Simulation summary

trigonal Al1 Cu2 O4 Sc1 [P3̄m1, No. 164], at the lattice parameters of Cu₂GaAlO₄ by GW (G0W0@PBE) => calculated smallest direct gap 3.204 eV
orthorhombic Co1 Fe1 Mn1 Ni1 [Pmmm, No. 47], at the lattice parameters of FeCoPtNi by DFT-PBEsol (remark: doubtful) => net magnetic moment μ 1.87 μ_B/atom; vs observed: unstrained Co1 Fe1 Mn1 Ni1 (fcc, Fm-3m): saturation moment per atom 0.19 μB (as-cast, not at 0 K)
cubic Fe1 H6 Mg1 Sr1 [F4̄3m, No. 216], at the lattice parameters of BaMgFeH₆ by SevenNet-0 (machine-learned potential) (remark: without LO-TO splitting) => highest Γ-point phonon frequency 1862 cm^-1
trigonal In1 N2 Y1 [P3̄m1, No. 164] by PET-OMat-S (machine-learned potential) => atomic volume 13.9 Å³ per atom
rhombohedral N5 Sc4 Y1 [R3̄m, No. 166], biaxially strained by -3% in the (0001) plane by DFT-PBEsol => strain along the (0001) plane normal 1.437 %
Al8P3As5 [Amm2] by DFT-r2SCAN => atomic volume 21.9 Å³ per atom
rhombohedral Al4 In1 N5 [R3̄m, No. 166] by DFT-PBEsol => GH 178.2 GPa, VRH-averaged elastic modulus E 429.2 GPa, elastic constant C11 514.6 GPa, elastic constant C12 127.9 GPa, elastic constant C13 76.66 GPa
trigonal Be1 Se2 Zn1 [P3m1, No. 156], [0001]–[112̄0] shear strain: +1.5% by revPBE => strain energy 0.442 meV per atom, shearing stress 0.406 GPa
GeSi13 [R3m], +3.6% biaxial strain in the (0001) plane, other dimensions held by GFN1-xTB (tight binding) => calculated electronic band gap 0.33 eV
CdLaScO4 [I4mm] by DFT-HSE06 => calculated smallest direct gap 3.215 eV
trigonal Al1 Cu2 Ga1 O4 [P3̄m1, No. 164], biaxially strained by -1% in the (0001) plane by DFT-PBEsol => atomic volume 10.3 Å³ per atom
hexagonal close-packed Y, +0.75% [112̄0] uniaxial strain by DFT-r2SCAN => a-axis lattice constant 3.685 angstrom, cell length c 5.696 angstrom, density ρ 4.386 g/cm³, average nearest-neighbour interatomic distance 3.557 angstrom, min. Y–1NN distance 3.557 angstrom, maximum distance from Y to its first-shell neighbors 3.713 angstrom; vs observed: unstrained Y (P63/mmc): density 4.48 g/cm³; unstrained Y (hcp, P63/mmc): a = 3.663 Å (293 K)
cubic P2 Zn3 [Pn3̄m, No. 224] by DFT-PBEsol => atomic volume 17.8 Å³ per atom; vs observed: P2 Zn3 (P42/nmc): volume 18.59 Å³/atom (diffraction)
trigonal Mo1 Se2 Te2 W1 [P3m1, No. 156], biaxially strained by -0.5% in the (0001) plane by DFT-HSE06 => calculated smallest direct gap 1.770 eV
tetragonal Hf1 O6 Pb2 Sn1 [P4/mmm, No. 123], at the lattice parameters of Pb₂TiSnO₆ by DFT-PBE => hole effective mass mh* harmonically averaged over directions 0.451 m₀
Hf3TiO8 [Pmm2] by SCAN => calculated electronic band gap 3.12 eV
Co3Cu3Sn2 [R-3m] by SevenNet-l3i5 (machine-learned potential) => formation energy 0.06 eV per atom
In7P5As2 [Imm2], Imm2 order with 48% unlike pairs by PBE+D3 => relative energy taking the Imm2 atomic ordering with 29% unlike-species pairs as zero -0.624 meV per atom
monoclinic S1 Se2 Te1 Ti2 [Cm, No. 8] by PBE+D3(BJ) => DOS within ~0.2 eV of EF 0.319 states/eV per atom
cubic Li8 O1 Se3 [Pm3̄m, No. 221] by DFT-PBE => formation energy -1.31 eV per atom
rhombohedral AlF₃ by DFT-PBEsol => density ρ 3.155 g/cm³, average nearest-neighbour interatomic distance 1.817 angstrom, a-axis lattice constant 4.934 angstrom, cell length c 12.58 angstrom, Al-site bond length averaged over the 6 nearest neighbours 1.817 angstrom; vs observed: density 3.197 g/cm³ (293 K), a = 4.925, c = 12.448 Å (VF3 type)
monoclinic Ba3 Hf1 O9 Ti2 [Cm, No. 8] by MACE-MPA-0 (machine-learned potential) => lowest optical phonon frequency at Γ (imaginary shown as negative) 94.90 cm^-1
tetragonal Nb1 O6 Sb1 Sr2 [P4/mmm, No. 123] by DFT (LDA) (remark: doubtful: it includes the strain energy of another functional's geometry) => formation energy -2.68 eV per atom
orthorhombic Ni1 Si2 Zr1 [Pmn2₁, No. 31], biaxially strained by -1% in the (010) plane by SCAN => DOS within ~0.2 eV of EF 0.264 states/eV per atom